Simulation summary

Al2 Ga1 In5 N6 Sb2 in #6; HSE06; calculated energy gap 0.00 eV
Co3 Nb1 in #221, at the lattice parameters of NbRu<sub>3</sub>; PBEsol; calculated energy gap 0.00 eV
La2 Ni1 O6 Zn1 in #148, ε_[0001] = +3%, uniaxial; PBEsol; calculated energy gap 0.96 eV
Hf1 O8 Sn1 Zr2 in #121; PBEsol; calculated energy gap 3.65 eV
Ga1 In1 O3 in #8, (001) in-plane biaxial strain of +1.2%; PBEsol; calculated energy gap 1.30 eV; vs experimental value: unstrained Ga1 In1 O3 (β-Ga2O3 type, C2/m): band gap 3.3 eV (approximate)
In1 N4 Sc2 Y1 in #119, ε_[001] = -3%, uniaxial; PBE0; calculated energy gap 2.46 eV
Mo1 S6 Ti1 W1, isolated sheet, ε<sub>yy</sub> = +1%, other strain components zero, y in-plane and ⊥ shortest lattice vector; PW91; calculated energy gap 0.28 eV
Ta1 Zn2 in #194; PBEsol; calculated energy gap 0.00 eV
Mg2NiCd2Zn in F222, +2% uniaxial strain along [100]; r2SCAN; calculated energy gap 0.00 eV
Li4PCl in R-3m, -1% biaxial strain in the (0001) plane; GW (G₀W₀@PBE); calculated energy gap 1.86 eV
C5 Hf1 Si4 in #82; PBEsol; calculated energy gap 1.73 eV
Bi4 Sn1 Te7 in #164, (0001) in-plane biaxial strain of +1.5%; LDA; calculated energy gap 0.15 eV
Cu2 O4 Sn1 Zn1 in #164, (0001) in-plane biaxial strain of +0.75%; AM05; calculated energy gap 0.00 eV
Ge1 Si7 in #215, -2.25% biaxial strain in (001), no Poisson relaxation; HSE06@PBE; calculated energy gap 0.78 eV
ReSTe in P-6m2, at 2 GPa; PBE; calculated energy gap 0.00 eV
Nb2 Pd3 Se8 in #55, (001) in-plane biaxial strain of +2%; MS2; calculated energy gap 0.71 eV
Bi2CrIrO6 in P4mm; PBE; calculated energy gap 0.00 eV
Al4 N1 P3 in #215; HSE06; calculated energy gap 1.32 eV
CoAg2Cu in P-6m2, +1% biaxial strain in the (0001) plane; PBE; calculated energy gap 0.00 eV
F4 Pb1 Sr1 in #166, at the lattice parameters of BaSrF<sub>4</sub>; GW (G₀W₀@PBE); calculated energy gap 6.99 eV
gamma-Si<sub>3</sub>N<sub>4</sub> in #227, (001) in-plane biaxial strain of -2.4%; GFN1-xTB (tight binding); calculated energy gap 4.51 eV; vs experimental value: unstrained Si3N4 (cubic spinel, Fd-3m): band gap 4.8 eV (powder, soft X-ray absorption and emission spectroscopy)
Fe1 H6 Mg1 Zn1 in #216; PBEsol; calculated energy gap 1.92 eV
CoNiGeSi in Pmmm, at 6 GPa; PBEsol; calculated energy gap 0.00 eV
Y2O2Se in P-3m1; HSE03; calculated energy gap 2.97 eV